First-principles data

## ordered GeS0.4Te0.6 (space group Cm, No. 8)
DFT-LDA results
calculated largest energy gap near the Fermi level: 0.451 eV
calculated electronic gap between occupied and empty levels: 0.451 eV

## scheelite LaNbO4 (001), 11.7 Å slab
DFT (PBE) results
calculated min. direct gap: 3.992 eV
experiment: bulk LaNbO4 (monoclinic fergusonite, C2/c): band gap 4.35 eV (powder, UV-vis diffuse reflectance)

## barium strontium titanium oxide BaSrTi2O6 (space group I4mm, No. 107)
DFT (PBEsol) results
length of lattice vector a: 5.564 Å
lattice parameter c: 7.964 Å

## Li2SrGeS4 (space group I-42m, No. 121), chlorine substitutional on sulfur, biaxial ε_∥ = +0.8% on (001), 25% Cl
DFT-LDA results
length of lattice vector a: 6.503 Å
lattice parameter c: 7.702 Å
⟨d_NN⟩ (dopant site, 3-fold coordination): 2.519 Å
relative change in volume per atom: 2.213 %

## titanium nickel silicide TiNiSi2 (space group Pmn21, No. 31), (100) slab, 5.7 Å slab
PET-MAD-S 1.6 (machine-learned potential) results
E_surf: 1.61 J/m²

## InB2N3, neutral N vacancy in a sheet, 24-atom cell
DFT (PBE) results
remark: doubtful
ionization potential: 4.00 eV

## tin oxide SnO (space group Pmn21, No. 31), two-dimensional (2D) nanosheet, 2 ML
PBE+D3(BJ) results
electron affinity χ: 3.13 eV
experiment: SnO (P4/nmm): electron affinity 3.8 eV (printed film about 4 nm thick, UPS)

## Pd2TeSe3 (space group P21), (100) surface, 18.2 Å film
DFT (r2SCAN) results
remark: doubtful: it includes the strain energy of another functional's geometry
E_surf: 0.45 J/m²